When C15 CePt2 is calculated with r²SCAN+D3, the formation energy is -1.1 eV/atom. We ran BEEF-vdW on A15 Mo3Ga [Pm-3n, cubic] and found that its formation energy is -0.1 eV/atom. Measurements on it find a formation enthalpy of -66.4 kJ/mol (powder, high-temperature direct synthesis calorimetry). When sulvanite Cu3NbSe4 [P-43m] is calculated with HSE06, the formation energy is -0.7 eV/atom. When barium manganese fluoride [Cmc2_1, orthorhombic] is calculated with revPBE+D3, the isotropic shear modulus is 19.7 GPa, the isotropic Young's modulus is 52.2 GPa, the isotropic Poisson's ratio is 0.325, the elastic constant C11 is 113 GPa, the elastic constant C12 is 34.1 GPa and the elastic constant C13 is 50.7 GPa. We ran AM05 on matlockite-type strontium fluoride chloride and found that its isotropic shear modulus is 24.2 GPa, its isotropic Young's modulus is 62.2 GPa, its isotropic Poisson's ratio is 0.287, its elastic constant C11 is 85.5 GPa, its elastic constant C12 is 25.4 GPa and its elastic constant C13 is 37.7 GPa. In the lab, SrClF (P4/nmm) shows a C11 of 93.8 GPa (ultrasonic and Brillouin scattering) and a C12 of 29.6 GPa (ultrasonic and Brillouin scattering). When zinc tungstate [P2/c, monoclinic] is calculated with revPBE (remark: without LO-TO splitting), the highest zone-center phonon is 852 cm-1. Experimentally, ZnWO4 (P2/c) has a highest zone-centre phonon of 906 cm⁻¹ (Raman spectroscopy). When neodymium sesquitelluride [Pnma, orthorhombic] is calculated with B3LYP, the formation energy is -1.7 eV/atom. As measured, Nd2Te3 (phase not stated) has a formation enthalpy of -190 kcal/mol (298 K). We ran r2SCAN on monoclinic chromium trichloride and found that its magnetic moment is 0.8 μB/atom. When CrCl3 (rhombohedral low-temperature phase, R-3) is measured, the saturation moment per atom is 0.75 μB (in a saturating field, 2 K, magnetization).